1. Hg2ZnS3 (space group C2): PBE+D3 calculated band gap 1.6 eV
2. Hg2Zn2SeTe3 (space group Pm), (001) biaxial strain, ε_∥ = +2%, ε_⊥ = 0: PBE+D4 calculated band gap 0.0 eV
3. ordered Mg0.75Zn0.25O (space group P4/mmm): PBE calculated band gap 2.6 eV
4. Sn4Ge2SeTe5 (space group P3m1), (0001) biaxial strain, ε_∥ = +3%, ε_⊥ = 0: PBE calculated band gap 0.5 eV
5. Na2AuP (space group Cmcm), uniaxial strain ∥ [001]: +1%, transverse dimensions constant: GW (G0W0@PBE) calculated band gap 0.6 eV
6. ordered Sb2S1.5Se1.5, isolated sheet: vdW-DF2 calculated band gap 0.6 eV
7. Co3NiSi8 (space group R-3m), -2% biaxial strain parallel to (0001): LDA calculated band gap 0.0 eV
8. TaO2 (space group I41/amd), at the lattice parameters of TiO2: revTPSS calculated band gap 0.0 eV [measured: TaO2 (P42/mnm): band gap 0.3 eV (film, spectroscopic ellipsometry)]
9. SrTiO3 (space group Amm2), under an applied pressure of 1.5 GPa: GW (G0W0@PBE) calculated band gap 3.4 eV [measured: SrTiO3 (perovskite) at ambient pressure: band gap 3.2 eV (approximate value)]
10. MgTiO3 (space group P4mm): HSEsol calculated band gap 4.6 eV [measured: MgTiO3 (geikielite, R-3): band gap 3.7 eV]
11. PbBrI, isolated sheet: HSEsol calculated band gap 3.4 eV
12. B1 AgCl: GW (G0W0@PBE) calculated band gap 2.2 eV [measured: band gap 3.2 eV (298 K)]
13. Tb2BiO2 (space group I4/mmm): WC calculated band gap 0.0 eV
14. ZrPtS4 (space group P2/c): HSE06@PBE calculated band gap 1.6 eV
15. ordered CdTe0.75Se0.25 (space group P-43m): HSE06+D3(BJ) calculated band gap 1.6 eV
16. Hf2NS (space group Pmm2): vdW-DF2 calculated band gap 0.0 eV